Task: estimate the r2SCAN result for Ca2AgGa4Al3 (space group P-4m2, no. 115).
Answer: unscreened Drude plasma energy 4.79 eV, smallest principal value of unscreened ħω_p 2.24 eV, lowest plasmon energy 13.26 eV, solar absorptance αs (opaque) 39 %, T_vis of a 10 nm film 18 % and energy width ΔE of the hyperbolic window 0.12 eV

Q: What does HSE06 give for Li2O2 (lithium peroxide) (space group R3m, no. 160)?
A: The computed band gap is 4.18 eV.
Experiment gives Li2O2 (P63/mmc) an optical gap of 3.0 eV (powder, 295 K, UV/Vis diffuse reflectance).

Task: estimate the r2SCAN result for BiMgMnO6 (space group P-1).
Answer: stiffness matrix element C24 19.2 GPa, stiffness matrix element C25 19.8 GPa, stiffness matrix element C26 -0.2 GPa, stiffness matrix element C34 6.3 GPa, stiffness matrix element C35 -1.1 GPa and stiffness matrix element C36 0.5 GPa

Task: estimate the r2SCAN result for Ba2Pd3AuSn4 (space group P-4m2, no. 115).
Answer: electronic density of states at the Fermi level N(EF) 0.50 per eV per atom

Task: estimate the r2SCAN result for Ti3Zn4 (space group P63/m).
Answer: average partial charge on titanium by Bader partitioning 0.90 e and average partial charge on zinc by Bader partitioning -0.67 e

Task: estimate the r2SCAN result for Sr3Al4Si2 (space group C2/m, no. 12).
Answer: average QTAIM atomic volume of Sr 20.9 Å3, average QTAIM atomic volume of Al 19.3 Å3 and average QTAIM atomic volume of Si 40.4 Å3

Task: estimate the r2SCAN+U result for Sr3Mn2ScO9 (space group P-3m1).
Answer: formation enthalpy -2.78 eV per atom

Task: estimate the r2SCAN result for Y2Au3Ga5 (space group Cmc21).
Answer: average QTAIM atomic volume of Y 15.5 Å3, average QTAIM atomic volume of Au 25.2 Å3 and average QTAIM atomic volume of Ga 16.6 Å3

Q: What does r2SCAN give for La4IrIn3 (space group P4/mmm, no. 123)?
A: The volume is 28.8 Å^3/atom.

Q: What does r2SCAN+rVV10 give for C34H24N6O10Zn2 (space group P-1)?
A: The volume is 9.8 Å^3/atom.

Task: estimate the HSE06 result for Cu2CoCl4 (space group I-42m, no. 121).
Answer: computed Eg^dir 3.08 eV

Q: What does r2SCAN give for SrPdAg (space group Cmcm)?
A: The ħω_p is 4.84 eV, the Fermi velocity vF (rms) is 7.88 ×10⁵ m/s, the electrical resistivity times electron MFP is 17.5 ×10⁻¹⁶ Ω m², the ħω_p,min is 3.96 eV, the Drude plasma energy (maximum over directions) is 5.55 eV and the product of bulk resistivity and mean free path (ρ0λ) along the optimal axis is 14.0 ×10⁻¹⁶ Ω m².